Computed values

Crystal & Space group & Case & Theory & Remark & Result & observed \\
\hline
Ga$_{2}$AlInO$_{6}$ & Cm & - & DFT-PBEsol & doubtful: it includes the strain energy of another functional's geometry & energy relative to the composition-weighted average of GaAlO$_{3}$ and GaInO$_{3}$ in their Cm forms -8.514 meV/atom & - \\
WRuSi & P31m & neutral tungsten antisite on the silicon site (3-fold site), 27-atom host supercell & rev-vdW-DF2 & doubtful: the average over energy may be far from the value at the Fermi level itself, and can even change the other way & D(E) averaged from about 0.4 eV below to about 0.4 eV above E$_{F}$ 0.790 states/eV per atom & - \\
TiMo$_{7}$N$_{8}$ & P3m1 & nitrogen-site carbon (site 2 of 4), site fraction 1/16 & DFT-r2SCAN & - & a 5.758 Å; c lattice constant 5.589 Å; doped-site bond distance d$_{avg}$, averaged over the 6 nearest neighbours 2.150 Å; relative change in mean atomic volume 0.466 % & - \\
Li$_{4}$BaP$_{2}$ & I4$_{1}$/amd & (110) surface, film 4.9 angstroms in thickness & DFT-PBEsol & - & E$_{surf}$ 0.8 J/m2 & - \\
HfTi$_{2}$Nb$_{2}$N$_{5}$ & C2/m & neutral hafnium antisite on the niobium site, 30-atom cell, μ$_{i}$ = μ$_{i}$(pure element) & MACE-MPA-0 (machine-learned potential) & - & formation energy E$_{f}$ -1.5 eV & - \\
Ca$_{2}$AsH & P4/mmm & neutral arsenic self-interstitial, 32-atom cell, μ$_{i}$ = μ$_{i}$(pure element) & optB88-vdW & doubtful: it includes the strain energy of another functional's geometry & formation energy E$_{f}$ 1.7 eV & - \\
orthorhombic GeS & - & ultrathin sheet, 1L & DFT-r2SCAN & - & conduction band minimum below the vacuum level 3.3 eV & GeS (Pnma): electron affinity = 4.11 eV (photoemission ionisation energy minus band gap) \\
Hg3Te2Br2 & I213 & neutral Br vacancy, 28-atom cell & DFT-PBEsol & - & average displacement of first-nearest-neighbor atoms away from the defect site 0.460 Å; maximum host-atom displacement 0.461 Å & - \\
cubic perovskite KZnF$_{3}$ & - & - & DFT-PBE & - & a 4.128 Å & a = 4.05 Å \\
In$_{2}$NP & R3m & neutral vacancy on the phosphorus sublattice (site 2 of 2), 32-atom host supercell & DFT-PBE & - & average displacement of first-nearest-neighbor atoms away from the defect site -0.093 Å; maximum host-atom displacement 0.288 Å & - \\
NbWAl$_{6}$ & Cmmm & - & rev-vdW-DF2 & doubtful & D(E) averaged from about 0.4 eV below to about 0.4 eV above E$_{F}$ 0.340 states/eV per atom & - \\
HfGe$_{2}$Si$_{3}$N$_{8}$ & Pm & - & DFT-PBEsol & - & ΔE$_{f}$ -0.8 eV/atom & - \\
CoNiCu & P3m1 & - & DFT-PBEsol & - & magnetic moment per atom 0.7 Bohr magnetons per atom & - \\
hexagonal CdTe & - & (10-10) surface, film 7.9 angstroms in thickness & PBE+D3(BJ) & - & conduction band minimum below the vacuum level 3.8 eV & CdTe (F-43m): electron affinity = 4.28 eV \\
CoNiSi$_{4}$ & I4$_{1}$/amd & (110) surface, film 7.5 angstroms in thickness & DFT-PBEsol & - & E$_{surf}$ 1.8 J/m2 & - \\
Au$_{2}$InGa$_{2}$ & P6$_{3}$/mmc & gallium-site cadmium, dopant: Cd, 8.33% & DFT-r2SCAN & - & D(E) averaged from about 0.4 eV below to about 0.4 eV above E$_{F}$ 0.310 states/eV per atom & - \\
quartz (SiO$_{2}$) & P3$_{2}$21 & - & PW91 & doubtful: it includes the strain energy of another functional's geometry & ΔE$_{f}$ -2.7 eV/atom & formation enthalpy = -910.94 kJ/mol (alpha, 298 K) \\
Zn$_{3}$TeO$_{6}$ & R3 & neutral vacancy on the zinc sublattice (site 3 of 3), 40-atom host supercell & DFT-r2SCAN & - & average displacement of first-nearest-neighbor atoms away from the defect site 0.147 Å; maximum host-atom displacement 0.162 Å & - \\
SnSi$_{5}$C$_{6}$ & P3m1 & neutral vacancy on the carbon sublattice (site 4 of 6), 48-atom cell, μ$_{i}$ = μ$_{i}$(pure element) & PET-OMAD-S+D3(BJ) (machine-learned potential) & - & formation energy E$_{f}$ 3.0 eV & - \\
PdAs$_{2}$ & I4/mmm & ultrathin sheet, 5-layer-thick film & rev-vdW-DF2 & - & electron work function 4.7 eV & - \\
Cd2Ta2O7 & Fd-3m & Tl substituting for Cd, 1 in 8 & DFT-PBEsol & doubtful: the moment doesn't fit the electron count, so bands are partly filled on this k-mesh & total magnetic moment per cell 0.887 μB; maximum site-projected spin moment 0.241 μB & - \\
antifluorite Li$_{2}$Se & - & (111) surface, film 17.4 angstroms in thickness & PBEsol+SOC & - & ionization potential 4.4 eV & - \\
TiCl$_{3}$ & - & ultrathin sheet & SCAN & - & conduction band minimum below the vacuum level 5.1 eV & - \\
WO$_{3}$ & Pm-3m & neutral vacancy on the tungsten sublattice, 32-atom host supercell & DFT-PBE & - & total magnetic moment per cell 6 μB; maximum site-projected spin moment 0.869 μB & - \\